DFT results

[r2SCAN+rVV10] Ba2RhH2 (I4/mmm) (remark: the magnetic order is undecided): maximum atomic magnetic moment μ_max = 0.04 μB, saturation magnetic polarisation J_s = 0.07 T, modulus of the electron spin polarization P(E_F) = 17 %
[r²SCAN] KCr6Te8 (P-3): maximum atomic magnetic moment μ_max = 3.54 μB, saturation magnetic polarisation J_s = 0.61 T, modulus of the electron spin polarization P(E_F) = 100 %, energy gain of the FM state over the most stable alternative spin configuration = 54 meV per magnetic atom
[r²SCAN] Mn2InN (I4/mmm): maximum atomic magnetic moment μ_max = 3.44 μB, saturation magnetic polarisation J_s = 0.00 T, modulus of the electron spin polarization P(E_F) = 0.00 %, energy gain of the FM state over the most stable alternative spin configuration = -258 meV per magnetic atom
[r²SCAN] Heusler Co2TaAl: maximum atomic magnetic moment μ_max = 1.18 μB, saturation magnetic polarisation J_s = 0.45 T, modulus of the electron spin polarization P(E_F) = 100 %, energy gain of the FM state over the most stable alternative spin configuration = 131 meV per magnetic atom; vs expt.: ordered moment = 0.75 μB (for Co), saturation moment per atom = 0.375 μB